{"compound": "tetragonal ordered Mg0.4Zn0.6Se", "space_group": "I4/mmm, No. 139", "method": "DFT-LDA", "atomic volume [Å^3/atom]": 18.9}
{"compound": "monoclinic GaNa4I2Cl3", "space_group": "Cm, No. 8", "method": "r²SCAN+rVV10", "atomic volume [Å^3/atom]": 26.8}
{"compound": "rhombohedral Al2Ga5As4Sb3", "space_group": "R3m, No. 160", "system": "under biaxial strain of -1.5% in the (10-10) plane", "method": "GGA-PBEsol", "atomic volume [Å^3/atom]": 24.8}
{"compound": "tetragonal CdAgNaSiTe4", "space_group": "I-4, No. 82", "method": "GGA-PBEsol", "atomic volume [Å^3/atom]": 32.3}
{"compound": "HfTaB4", "space_group": "Immm", "method": "MACE-MPA-0 (machine-learned potential)", "atomic volume [Å^3/atom]": 9.6}
{"compound": "trigonal HgYCsF6", "space_group": "P312, No. 149", "system": "-1% uniaxial strain parallel to [0001]", "method": "DFT-LDA", "atomic volume [Å^3/atom]": 20.3}
{"compound": "Cr2IrAu5", "space_group": "I4/mmm", "method": "OFR2", "atomic volume [Å^3/atom]": 16.0}
{"compound": "orthorhombic Zn3Pd3ScMg5", "space_group": "Imm2, No. 44", "method": "PET-OMat-S (machine-learned potential)", "atomic volume [Å^3/atom]": 17.2}
{"compound": "tetragonal MoTi3C2N2", "space_group": "P4mm, No. 99", "method": "PET-OMAD-S (machine-learned potential)", "atomic volume [Å^3/atom]": 9.7}
{"compound": "Mg2Pb2SnS5", "space_group": "R3m", "system": "at 3 GPa", "method": "GGA-PBEsol", "atomic volume [Å^3/atom]": 21.2}
{"compound": "tetragonal calcium selenogallate (CaGa2Se4)", "space_group": "P-42m, No. 111", "method": "PBEsol+D3(BJ)", "atomic volume [Å^3/atom]": 27.4, "measured": "CaGa2Se4 (Fddd): volume = 25.00 Å³/atom (diffraction)"}
{"compound": "tetragonal HfTe", "space_group": "I4_1md, No. 109", "method": "rev-vdW-DF2", "atomic volume [Å^3/atom]": 23.3}
{"compound": "tetragonal Ga2AgAsTe2", "space_group": "I-4m2, No. 119", "method": "r2SCAN meta-GGA", "atomic volume [Å^3/atom]": 27.9}
{"compound": "orthorhombic CuV2S4", "space_group": "Imm2, No. 44", "system": "at 10 GPa", "method": "r2SCAN meta-GGA", "atomic volume [Å^3/atom]": 15.0}
{"compound": "hexagonal cobalt carbodiimide (CoCN2)", "space_group": "P6_3/mmc, No. 194", "method": "r2SCAN meta-GGA", "atomic volume [Å^3/atom]": 8.8}
{"compound": "monoclinic Hg5CdSe2Te4", "space_group": "Cm, No. 8", "system": "at 1 GPa", "method": "GGA-PBEsol", "atomic volume [Å^3/atom]": 31.8}